{"formula": "orthorhombic Mn2TiO5", "sg": "Cmcm", "xc": "PBE+U", "largest local magnetic moment (spin contribution) [μB]": 3.890}
{"formula": "PbCl2", "case": "2D form", "xc": "PET-OMAD-S (machine-learned potential)", "mean 2D Young's modulus [N/m]": 14.04}
{"formula": "cubic LaGaO3", "sg": "Pm-3m", "xc": "SevenNet-l3i5 (machine-learned potential)", "volume per atom [Å^3/atom]": 12.0, "observed": "LaGaO3 (Pnma): volume = 11.74 Å³/atom (diffraction)"}
{"formula": "hexagonal Y2InGaO6", "sg": "P-6m2", "xc": "MACE-MPA-0 (machine-learned potential)", "lowest zone-center optical phonon frequency (negative if imaginary) [cm^-1]": 42.39}
{"formula": "monoclinic Nb2TiVO8", "sg": "Cm", "case": "biaxially strained by -1.6% in the (001) plane", "xc": "DFT-PBE", "magnetic moment per atom [μ_B/atom]": 0.17}
{"formula": "Sc4InN5", "sg": "C2/m", "xc": "PET-OMAD-S (machine-learned potential)", "ΔH_f [eV atom⁻¹]": -1.63}
{"formula": "cubic CaMgFeH6", "sg": "F-43m", "xc": "DFT-PBEsol", "unit-cell parameter a [Å]": 6.642, "mass per unit volume [g/cm3]": 2.863, "mean nearest-neighbor separation [Å]": 1.746}
{"formula": "B4NPAs2", "sg": "R3m", "xc": "MACE-MPA-0 (machine-learned potential)", "lowest zone-center optical phonon frequency (negative if imaginary) [cm^-1]": 104.1}
{"formula": "orthorhombic In6AlAs4Sb3", "sg": "Imm2", "case": "biaxially strained by +0.5% in the (001) plane", "xc": "DFT (LDA)", "longest In–X distance (X = first-shell neighbor) [Å]": 2.768, "strain along the (001) plane normal [%]": -0.573}
{"formula": "HfSe2", "case": "2D form", "xc": "DFT (LDA)", "VBM depth below vacuum [eV]": 5.57}
{"formula": "hexagonal K2Be2AsP", "sg": "P-6m2", "xc": "DFT-PBE", "remark": "doubtful; without LO-TO splitting", "highest-frequency Γ mode without LO–TO splitting [cm^-1]": 432}
{"formula": "Fe3O4", "sg": "I41md", "xc": "DFT-PBE", "remark": "doubtful: the gap is so narrow that the bands may be crossed or inverted", "theoretical direct band gap [eV]": 0.430}